BLYP gives BaGaAlS4 [P4/nbm] a volume per atom of 28.3 Å3/atom. DFT (PBEsol) predicts that S3Sr4Te [Pm-3m] has a volume per atom of 29.3 Å3/atom. r²SCAN+rVV10 gives AgO4VZn [I-4] a volume per atom of 15.0 Å3/atom. r²SCAN+rVV10 predicts that BiIn4S4Sb3 [P1] has a volume per atom of 29.6 Å3/atom. PET-MAD-S 1.6 (machine-learned potential) gives CSi3 [P3m1] a volume per atom of 14.6 Å3/atom. MACE-MPA-0 (machine-learned potential) gives η-AuSn4 [Ccce] (under uniaxial strain of -1.6% in the [001] direction) a volume per atom of 26.1 Å3/atom. In experiments on unstrained AuSn4 (Aea2), the volume is 24.84 Å³/atom (diffraction). vdW-DF-cx predicts that Au3Ir [Pm-3m] has a volume per atom of 16.6 Å3/atom. DFT (PBEsol) gives ReO3-type tungsten trioxide a volume per atom of 13.7 Å3/atom. Experimentally, WO3 (P21/c) has a volume of 13.24 Å³/atom (diffraction). DFT (PBEsol) predicts that AuNi2 [Fd-3m] has a volume per atom of 12.4 Å3/atom. DFT (r2SCAN) gives Al3O6Sc [P-6m2] a volume per atom of 10.1 Å3/atom. PET-OMat-S (machine-learned potential) gives C2SiTi [R3m] (3 GPa) a volume per atom of 11.7 Å3/atom. DFT (r2SCAN) predicts that AlGaMn4 [Cmmm] has a volume per atom of 11.3 Å3/atom. DFT (r2SCAN) predicts that cotunnite hafnium oxide (under uniaxial strain of -1% in the [010] direction) has a volume per atom of 9.9 Å3/atom. Experimentally, unstrained HfO2 (P21/c) has a volume of 11.53 Å³/atom (diffraction). DFT (PBEsol) gives BeSe2Te2Zn3 [Pmm2] a volume per atom of 23.6 Å3/atom. DFT-LDA gives Ca2MgO3 [Immm] (at 3 GPa) a volume per atom of 11.6 Å3/atom. DFT (PBEsol) gives LaMg2Pd2 [I4/mmm] a volume per atom of 21.0 Å3/atom. HSEsol gives NaAgCdPbO4 [I-4] a volume per atom of 16.3 Å3/atom. rev-vdW-DF2 gives HfIr2Mg [Fm-3m] a volume per atom of 16.2 Å3/atom. PET-MAD-S 1.6 (machine-learned potential) gives HfN3Zr2 [P-6m2] a volume per atom of 11.9 Å3/atom. r²SCAN-L gives Ag2Nb [P6/mmm] a volume per atom of 17.4 Å3/atom. rev-vdW-DF2 predicts that HfS4Zr [C2/c] has a volume per atom of 21.8 Å3/atom. PET-MAD-S 1.6 (machine-learned potential) predicts that Ag4BrCl3 [Pm-3m] has a volume per atom of 22.2 Å3/atom. DFT (PBEsol) gives ZrNbVW [F-43m] a volume per atom of 16.7 Å3/atom. MS1 predicts that LiCd2AlSe4 [I-4] (at 2 GPa) has a volume per atom of 24.9 Å3/atom. DFT (PBEsol) gives As4BGa3 [P-4m2] a volume per atom of 20.2 Å3/atom. hybrid DFT (HSE06) gives Cd4HgSe5 [R3m] (at 8 GPa) a volume per atom of 25.8 Å3/atom. DFT (r2SCAN) gives HgSSeZn [Cc] a volume per atom of 24.1 Å3/atom. DFT (PBEsol) gives sodium pentasulfide (Na2S5) [C2/m] a volume per atom of 20.2 Å3/atom. As measured, Na2S5 (Pnma) has a volume of 23.19 Å³/atom (diffraction). DFT-LDA predicts that Cd3HgSTe3 [P3m1] (under uniaxial strain of -1.5% in the [11-20] direction) has a volume per atom of 30.7 Å3/atom. hybrid DFT (HSE06) predicts that MgNi3WZn [I4/mmm] has a volume per atom of 12.7 Å3/atom. MACE-MPA-0 (machine-learned potential) predicts that AlGa5N6 [Cmmm] has a volume per atom of 9.5 Å3/atom. r²SCAN+D3(BJ) gives PtS2 [R-3m] (-2.4% biaxial strain in the (0001) plane) a volume per atom of 18.9 Å3/atom. In the lab, unstrained PtS2 (P-3m1) shows a volume of 18.26 Å³/atom (diffraction).